optB86b-vdW gives chromium(II) orthosilicate [Fddd, #70] a cell volume per atom of 10.8 Å³ per atom. As measured, it has a volume of 10.89 Å³/atom (diffraction). DFT (PBE) predicts that CsNO3 [P31] has a cell volume per atom of 19.1 Å³ per atom. As measured, it has a volume of 18.00 Å³/atom (diffraction). DFT (r2SCAN) predicts that Li2In2GeSe6 [Cc, #9] has a lattice parameter along the a axis of 12.868 angstrom, a unit-cell edge length b of 7.540 angstrom, a c-axis lattice parameter of 12.783 angstrom and a beta of 109.79 °. Measurements on it find a = 12.723, b = 7.453, c = 12.67 Å (single crystal, 296 K, single-crystal diffraction, on the paper's own axes). r²SCAN+rVV10 predicts that KInSe2 [C2/c] has a computed minimum vertical gap between the valence and conduction bands of 2.06 eV. When KInSe2 (C2/c) is measured, the optical gap is 2.71 eV (at an unstated temperature, from a Tauc plot of absorption, on a film). HISS predicts that Li2In2SiSe6 [Cc, #9] (r2SCAN+rVV10 optimized structure) has a computed band gap of 2.82 eV. Experiment gives it a band gap of 2.54 eV (powder). hybrid DFT (HSE06) gives sellaite (magnesium fluoride) (single point on the r2SCAN geometry) (remark: on the structure from r²SCAN, of the electrons alone, at long wavelengths) a refractive index of 1.38 and an optical anisotropy Δn of 0.0122. When MgF2 (P42/mnm) is measured, the refractive index is 1.38 (at 500 nm) and the size of the birefringence is 0.012 (single crystal, at 589.3 nm). r²SCAN+D4 gives ZrIr [Pm-3m] a lattice parameter along the a axis of 3.285 angstrom. When ZrIr (Pm-3m) is measured, a = 3.318 Å (diffraction). r²SCANh gives sodium nitrite [Imm2, #44] a lattice parameter along the a axis of 3.484 angstrom, a unit-cell edge length b of 5.372 angstrom and a c-axis lattice parameter of 5.506 angstrom. Measurements on NaNO2 (Imm2) find a = 3.502, b = 5.379, c = 5.521 Å (30 K, diffraction, on the paper's own axes). rev-vdW-DF2 gives C15 ZrV2 [Fd-3m] an E_form of 0.04 eV atom⁻¹. r²SCANh predicts that vacancy-ordered double perovskite cesium tellurium bromide [Fm-3m, #225] has an E_form of -1.25 eV atom⁻¹. PBE0 predicts that ceria (cerium dioxide) has a top Γ-point phonon frequency ν_max with the long-range dipole-dipole (LO-TO) correction of 589 cm-1 and a LO(Γ) frequency of 589 cm-1. In the lab, CeO2 (Fm-3m) shows a zone-centre LO phonon of 585 cm⁻¹ (fluorite). HSEsol predicts that barium iron fluoride (BaFeF4) [Cmc21, #36] has a computed minimum vertical gap between the valence and conduction bands of 3.80 eV. DFT (r2SCAN) predicts that cadmium antimonide [Pbca, #61] has an isotropic modulus of rigidity of 21.6 GPa, an isotropic modulus of elasticity E of 56.2 GPa, a Poisson's ratio (polycrystalline average) of 0.297, an elastic tensor component C11 of 68.9 GPa, an elastic tensor component C12 of 34.6 GPa and an elastic tensor component C13 of 29.9 GPa. HSEsol predicts that zinc-blende copper(I) fluoride has a computed band gap of 0.28 eV. rVV10 gives Co2Al5 intermetallic [P63/mmc, #194] a P-wave velocity of 7.41 km/s, a transverse elastic wave velocity of 4.39 km/s and a Debye temperature θD of 602 K. As measured, it has a Debye temperature of 601 K (single crystal, calorimetric, relaxation calorimetry). rev-vdW-DF2 gives witherite (BaCO3) [Pnma] a cell volume per atom of 15.1 Å³ per atom. Measurements on it find a volume of 15.19 Å³/atom (diffraction). optB88-vdW gives dysprosium vanadate [I41/amd, #141] a compression modulus of 139 GPa. Experiment gives DyVO4 (I41/amd) a bulk modulus of 118 GPa (powder, high-pressure X-ray diffraction in boron nitride). DFT (PBEsol) gives hessite (silver telluride) an E_form of -0.04 eV atom⁻¹. Experiment gives it a formation enthalpy of -37.24 kJ/mol. B3LYP gives chalcopyrite ZnSnAs2 [I-42d] (on the r2SCAN+rVV10 structure) a computed minimum vertical gap between the valence and conduction bands of 0.90 eV. When it is measured, the band gap is 0.7 eV (polycrystal, thermal gap from Arrhenius slope of high-temperature conductivity). an optimally tuned hybrid with spin-orbit coupling predicts that chalcopyrite silver aluminum telluride (r2SCAN+rVV10 optimized structure) has a computed minimum vertical gap between the valence and conduction bands of 2.34 eV. Experiment gives it a band gap of 2.27 eV (300 K, room-temperature measurement quoted from Tell et al.). DFT (r2SCAN) gives cobalt titanium silicide (Co2TiSi) [Fm-3m, #225] a cohesive energy E_coh of 5.37 eV atom⁻¹. DFT (PBE) predicts that titanite (calcium titanium silicate) [C2/c, #15] has an isotropic modulus of rigidity of 71.1 GPa, an isotropic modulus of elasticity E of 178 GPa, a Poisson's ratio (polycrystalline average) of 0.254, an elastic tensor component C11 of 173 GPa, an elastic tensor component C12 of 73.4 GPa and an elastic tensor component C13 of 58.6 GPa. DFT (r2SCAN) predicts that ruthenium(IV) oxide [P42/mnm, #136] has a lattice parameter along the a axis of 4.500 angstrom. As measured, RuO2 (P42/mnm) has a = 4.492, c = 3.107 Å (rutile, Guinier X-ray diffraction). PBE0 predicts that calcite-type iron borate [R-3c, #167] has a lattice parameter along the a axis of 4.618 angstrom and a c-axis lattice parameter of 14.525 angstrom. In the lab, it shows a = 4.628, c = 14.488 Å (calcite type, 298 K, X-ray powder diffraction). PBE0 gives β-thorium disilicide a lattice parameter along the a axis of 4.104 angstrom and a c-axis lattice parameter of 4.156 angstrom. When it is measured, a = 3.985, c = 4.22 Å (diffraction). vdW-DF2 gives CoCO3 [R-3c] a lattice parameter along the a axis of 4.766 angstrom and a c-axis lattice parameter of 15.273 angstrom. In experiments on CoCO3 (R-3c), a = 4.68 Å (cobaltocalcite). DFT (r2SCAN) predicts that rhombohedral vanadium(III) oxide has a P-wave velocity of 7.97 km/s, a transverse elastic wave velocity of 4.25 km/s and a Debye temperature θD of 657 K. As measured, it has a longitudinal speed of sound of 7.517 km/s (α-Al2O3 type (trigonal), single crystal, 273 K, Hill average, ultrasonic pulse), a transverse speed of sound of 4.058 km/s (α-Al2O3 type (trigonal), single crystal, 273 K, Hill average, ultrasonic pulse) and a Debye temperature of 621.3 K (α-Al2O3 type (trigonal), single crystal, 273 K, from elastic constants, from Hill average moduli, ultrasonic pulse). hybrid DFT (HSE06) predicts that lead sesquioxide [P21/c, #14] has a computed minimum vertical gap between the valence and conduction bands of 2.30 eV. r²SCAN+rVV10 gives Eu [Im-3m] a P-wave velocity of 2.21 km/s, a transverse elastic wave velocity of 1.28 km/s and a Debye temperature θD of 118 K. As measured, Eu (phase not stated) has a Debye temperature of 118 K (low-temperature limit (0 K)). r²SCAN+D4 gives 1T-hafnium ditelluride [P-3m1, #164] a cell volume per atom of 31.5 Å³ per atom. SCAN predicts that K3SbS4 [Cmc21] has a lattice parameter along the a axis of 10.657 angstrom, a unit-cell edge length b of 11.351 angstrom and a c-axis lattice parameter of 7.677 angstrom. As measured, it has a = 10.712, b = 11.289, c = 7.705 Å (diffraction, on the paper's own axes). PBE0 gives YAG garnet (remark: the highest polar mode's) a zone-center TO phonon frequency of 791 cm-1.